Calculated properties

crystal & symmetry & system & lab value & method & remark & result \\
\hline
L21 Fe$_{2}$GeTi & - & - & - & SCAN & - & atomic volume 11.8 Å³ per atom \\
lead(IV) fluoride (PbF$_{4}$) & I$\bar{4}$3m, No. 217 & at 2 GPa & PbF4 (I4/mmm) at ambient pressure: volume = 14.48 Å³/atom (diffraction) & rev-vdW-DF2 & - & atomic volume 13.8 Å³ per atom \\
AlFSe & P$\bar{1}$, No. 2 & - & - & DD-RSH-CAM & - & calculated minimum direct band gap 4.999 eV \\
Al$_{2}$Ni$_{9}$Si & P4/mmm, No. 123 & at 3 GPa & - & DFT-r2SCAN & - & a 3.489 Å; c-axis length 10.46 Å; volumetric mass density 7.962 g/cm^3; mean nearest-neighbour distance 2.445 Å; shortest Al–neighbor distance in the first coordination shell 2.467 Å; longest Al bond length in the first coordination shell 2.500 Å \\
alpha-diiron trioxide & - & at 2.5 GPa & Fe2O3 (α (hematite), R-3c) at ambient pressure: saturation moment per atom = 0.002 μB (in a saturating field, along perpendicular to [111], weak ferromagnetic moment of canted antiferromagnet) & r2SCAN+rVV10 & doubtful: the run may have ended in a false, metastable or unconverged electronic or spin state & net spin moment 1.15 Bohr magnetons per atom \\
hcp nickel & - & +3% uniaxial strain along [0001], other dimensions held & unstrained Ni (Fm-3m): ordered moment = 0.62 μB (for Ni, neutron scattering) & WC & - & density of states within about 0.2 eV of the Fermi energy 1.950 states/eV per atom; ⟨v$_{F}$⟩ 2.227 10⁵ m/s; spin polarization near the Fermi level -82.25 %; largest single-site spin moment (m$_{max}$) 0.665 μ_B \\
Cu$_{3}$InO$_{6}$ & Cmmm, No. 65 & - & - & MACE-MPA-0 (machine-learned potential) & - & atomic volume 10.9 Å³ per atom \\
Al$_{5}$As$_{4}$P & I$\bar{4}$, No. 82 & - & - & GFN1-xTB (tight binding) & - & VRH shear modulus G 30.12 GPa; Young's modulus (Voigt–Reuss–Hill average) 78.73 GPa; C$_{11}$ 101.1 GPa; C$_{12}$ 47.42 GPa; C$_{13}$ 55.35 GPa; C$_{33}$ 93.60 GPa \\
lanthanum orthotantalate (LaTaO$_{4}$) & I4$_{1}$/amd, No. 141 & - & LaTaO4 (Cmc21): volume = 13.70 Å³/atom (diffraction) & DFT-PBEsol & - & atomic volume 16.3 Å³ per atom \\
CuHfLa$_{3}$S$_{7}$ & P6$_{3}$, No. 173 & - & - & DFT-r2SCAN & doubtful: it relaxed to a cell whose proportions differ from the given one's by over 8% & atomic volume 24.0 Å³ per atom \\
CdSb$_{2}$ & I4$_{1}$22, No. 98 & - & - & PET-MAD-S 1.6 (machine-learned potential) & - & C$_{44}$ 25.70 GPa; Poisson's ratio from the Hill-averaged bulk and shear moduli 0.268 \\
BaInP & P6$_{3}$/mmc, No. 194 & - & - & DFT-r2SCAN & - & ΔH$_{f}$ -0.65 eV atom⁻¹ \\
AgAu$_{3}$In$_{3}$Sb$_{2}$ & I$\bar{4}$m2, No. 119 & -3% biaxial strain in the (110) plane, other dimensions held & - & DFT-r2SCAN & - & density of states within about 0.2 eV of the Fermi energy 0.254 states/eV per atom; strain energy per atom 23.71 meV/atom; mean biaxial stress (tension positive) -5.745 GPa \\
AgAlCoTi & I$\bar{4}$m2, No. 119 & - & - & HSE12s & doubtful: it relaxed to a cell whose proportions differ from the given one's by over 8% & density of states within about 0.2 eV of the Fermi energy 0.612 states/eV per atom; ⟨v$_{F}$⟩ 3.322 10⁵ m/s; VRH shear modulus G 31.95 GPa; Young's modulus (Voigt–Reuss–Hill average) 87.49 GPa; C$_{11}$ 170.6 GPa; C$_{12}$ 50.00 GPa \\
Ge7SiC8 & R3m & at 0.5 GPa & - & r2SCAN+rVV10 & - & calculated band gap E$_{g}$ 0.00 eV \\
Sb4MnSe8 & R-3m & +1.6% biaxial strain in the (0001) plane & - & DFT-HSE06 & doubtful: the run may have ended in a false, metastable or unconverged electronic or spin state & largest single-site spin moment (m$_{max}$) 4.317 μ_B \\
InS$_{4}$Sb & P$\bar{1}$, No. 2 & - & - & SevenNet-l3i5 (machine-learned potential) & - & atomic volume 24.9 Å³ per atom \\
Cl$_{4}$CsK$_{2}$Tl & P2/m, No. 10 & +1% biaxial strain in the (010) plane & - & DFT (LDA) & - & hole eff. mass (directional harmonic avg.) 1.397 m0; strain energy per atom 0.469 meV/atom; mean biaxial stress (tension positive) 0.368 GPa \\
C6H4BCl3N2Se & C2/m & at 4.5 GPa & - & r2SCAN+D3(BJ) & - & min. optical phonon freq. at Γ (imag. as negative) 72.22 cm⁻¹ \\
Fe$_{3}$Ni$_{12}$Pd & P4/mmm, No. 123 & - & - & HISS & doubtful: the cell isn't fully relaxed & atomic volume 11.8 Å³ per atom \\
Mg$_{8}$SSe$_{7}$ & P3m1, No. 156 & - & - & DFT-PBEsol & - & conduction-band effective mass 0.20 m0 \\
CdMgSe$_{3}$Zn & P6$_{3}$mc, No. 186 & at 3 GPa & - & GLLB-SC & - & calculated minimum direct band gap 2.242 eV \\
Ag$_{6}$InV & P4/mmm, No. 123 & - & - & DFT-PBEsol & not the ground state & net spin moment 0.39 Bohr magnetons per atom \\
lanthanum zirconium oxide (La$_{2}$Zr$_{2}$O$_{7}$) & C2/m, No. 12 & - & La2Zr2O7 (Fd-3m): volume = 14.35 Å³/atom (diffraction) & DFT-HSE06 & - & atomic volume 18.2 Å³ per atom \\
BC$_{3}$W$_{3}$ & Imm2, No. 44 & - & - & PET-OMat-S (machine-learned potential) & without LO-TO splitting & highest phonon wavenumber at q = 0 (without LO–TO splitting) 1159 cm⁻¹ \\
Al$_{2}$GaIn$_{3}$N$_{5}$Sb & Cm, No. 8 & - & - & DFT-r2SCAN & - & mean distance between the antimony site and the 4 closest atoms 2.995 Å \\
YZn2AlGa & Pma2 & - & - & DFT-PBEsol & - & density of states within about 0.4 eV of the Fermi energy 0.249 states/eV per atom \\
CdIn$_{3}$Mg$_{4}$ & P4/mmm, No. 123 & - & - & DFT-PBEsol & - & ΔH$_{f}$ -0.13 eV atom⁻¹ \\
Fe$_{2}$Mn$_{3}$Pt & P3m1, No. 156 & - & - & DFT (LDA) & not the ground state & density of states within about 0.2 eV of the Fermi energy 1.818 states/eV per atom; spin polarization near the Fermi level 8.45 %; largest single-site spin moment (m$_{max}$) 2.885 μ_B \\
C$_{3}$Hf$_{5}$TaV & P3m1, No. 156 & at 4.5 GPa & - & DFT-r2SCAN & - & volume change -3.038 % \\
Br$_{4}$CdV & C2/m, No. 12 & spins 120° spiral & - & r2SCAN+D3(BJ) & - & largest single-site spin moment (m$_{max}$) 2.554 μ_B; energy relative to the ferromagnetically initialized solution -1.351 meV per V atom \\
CdZn7O8 & P3m1 & -2% biaxial strain in the (11-20) plane & - & DFT-HSE06 & - & calculated minimum direct band gap 1.711 eV; strain energy per atom 5.921 meV/atom; mean biaxial stress (tension positive) -3.551 GPa \\